| Formula | Symmetry | Case | lab value | Method | Remark | Result |
|---|---|---|---|---|---|---|
| cubic BaTiO3 | Pm-3m | - | a = 4.01 Å (cubic perovskite), density 6.017 g/cm³ (cubic, above 393 K) | GGA-PBE | - | cell length a 4.033 angstrom; ρ 5.902 g/cm3; nearest-neighbor distance averaged over all atoms 2.184 angstrom; average distance d_avg from Ba to the 12 nearest atoms 2.852 angstrom |
| WHfO4 | Cmmm | (010)-oriented surface, 13.9 Å thick film | - | r2SCAN meta-GGA | doubtful: it includes the strain energy of another functional's geometry | surface energy per unit area 1.03 J/m² |
| ordered Si0.5Ge0.25Sn0.25 | Pmm2 | neutral Si vacancy (next to 2 Si and 2 Sn), +2% biaxial strain in the (001) plane ({001} in the parent tetragonal cell), 32-atom supercell, referenced to the pure elements | - | DFT-LDA | - | E_f 2.26 eV |
| zinc-blende InP | F-43m | neutral Li interstitial, 32-atom cell | undoped InP (F-43m): band gap 1.3 eV (300 K) | GGA-PBEsol | - | calculated largest energy gap near the Fermi level 0.578 eV; calculated E_gap (HOMO-LUMO) 0.000 eV |
| ZnTi2Si | Pmmm | - | - | GGA-PBEsol | without LO-TO splitting | ω_max(Γ) 331 1/cm |
| CuCoSi4 | R-3m | - | - | MACE-MPA-0 (machine-learned potential) | - | single-crystal elastic constant C44 25.66 GPa |
| NbYLa2O7 | Ama2 | - | - | SevenNet-0 (machine-learned potential) | - | volume 14.6 Å3/atom |
| HfZr2TiO8 | Cmm2 | neutral O vacancy (site 2 of 4), 24-atom cell | - | GGA-PBE | - | net spin magnetisation per cell 0.000 μ_B; maximum site-projected spin moment 0.000 μ_B |
| B1 NaCl | - | (110)-oriented surface, 21.8 Å thick film | NaCl (Fm-3m): surface energy 0.3 J/m² (experimental) | GGA-PBEsol | - | surface energy per unit area 0.35 J/m² |
| Ti3CN2 | P-3m1 | - | - | r2SCAN meta-GGA | - | density of states within about 0.2 eV of the Fermi energy 0.378 states/eV per atom |
| GeTe | - | film with its surfaces parallel to the (100) planes, ca. 12 Å thick, outermost germanium exchanged for lead | - | GGA-PBEsol | - | nearest-neighbor distance averaged over all atoms 2.952 angstrom; height difference Δz between the highest and lowest atoms 10.62 angstrom; substituent–host NN distance in the slab 3.144 angstrom |
| half-Heusler CoTiSb | - | - | - | r2SCAN meta-GGA | - | volume 16.7 Å3/atom |
| TaAsO5 | Pnma | - | - | r2SCAN meta-GGA | doubtful: it includes the strain energy of another functional's geometry | formation energy per atom -2.23 eV per atom |
| Al3CuNiCo | Amm2 | - | - | EAM (force field) | - | softest optical mode frequency at q = 0 (negative if unstable) -40.99 1/cm |
| FeB-type HfSi | Pnma | - | - | GGA-PBEsol | - | density of states within about 0.2 eV of the Fermi energy 0.232 states/eV per atom |
| wurtzite ZnSe | - | (10-10)-oriented surface, 10.3 Å thick film | bulk ZnSe (wurtzite, P63mc): band gap 2.8 eV (300 K, direct) | HSE06@PBE | - | calculated bandgap 2.72 eV |
| In8Te2Se5S | Pm | sheet, 1 layer | - | PBE+D3(BJ) | - | formation energy per atom -0.36 eV per atom |
| ThRhSi3 | I4mm | Al substituting for Si (4-fold site), 1 in 15 | - | PET-MAD-S 1.6 (machine-learned potential) | - | energy of substitution -0.41 eV |
| ZnSiAsBi | R3m | S-on-As substitution, 1 in every 7 substituted | - | GGA-PBEsol | - | energy of substitution -0.37 eV |
| AgCd | P-6m2 | (11-20)-oriented surface, 9.0 Å thick film | bulk AgCd (Pm-3m): band gap 0 eV (metallic, no gap) | PBE+D3 | - | calculated bandgap 0.00 eV |
| HgMgS2 | - | (110) film, about 11 Å thick ({100} on the underlying cubic axes), with Pb for the outermost Hg | - | GGA-PBE | - | calculated bandgap 0.00 eV |
| BiTlSeTe | R3m | - | - | DFT-LDA | - | calculated largest energy gap near the Fermi level 0.269 eV; calculated E_gap (HOMO-LUMO) 0.269 eV |
| VZrN2 | P-3m1 | Ti-on-Zr substitution, at a (0001) biaxial strain of -4.5% (ordered structure's axes), site fraction 1/9 | - | GGA-PBEsol | - | energy of substitution -0.68 eV |
| WNb | Cmmm | (100)-oriented surface, 6.4 Å thick film | - | GGA-PBE | - | density of states within about 0.2 eV of the Fermi energy 1.806 states/eV per atom |
| rock-salt SnTe | Fm-3m | neutral Sn-on-Te antisite, 32-atom cell, Sn-rich | - | r2SCAN meta-GGA | doubtful | E_f 0.69 eV |
| Bi-V | - | - | Bi (R-3m): volume 35.39 Å³/atom (diffraction) | PET-OMat-S (machine-learned potential) | - | volume 32.5 Å3/atom |
| Ni3S2 | - | film with its surfaces parallel to the (10-11) planes, ca. 12 Å thick, outermost nickel exchanged for gallium | - | revPBE | - | work function φ 4.05 eV |
| VB2 | - | film with its surfaces parallel to the (11-20) planes, ca. 8 Å thick, outermost vanadium exchanged for chromium | - | WC | - | magnetic moment per atom 0.16 μ_B/atom |
| Tl9ScLa2 | P-3m1 | - | - | LAK | - | density of states within about 0.4 eV of the Fermi energy 0.517 states/eV per atom |
| Sr3Li | Fm-3m | - | - | PET-OMAD-S (machine-learned potential) | - | ΔE_mix vs. Im-3m Sr and Im-3m Li 85.40 meV per atom |
| ordered Sc0.6In0.2Al0.2N | I4mm | - | - | RPBE | - | electron band mass 0.25 m_e |
| Cu4Al3 | C2/m | - | Cu4Al3 (ζ): density 5.6 g/cm³ | GGA-PBEsol | - | cell length a 8.481 angstrom; b 2.742 angstrom; cell length c 7.768 angstrom; ρ 6.174 g/cm3; nearest-neighbor distance averaged over all atoms 2.534 angstrom; conventional-cell β 93.58 deg |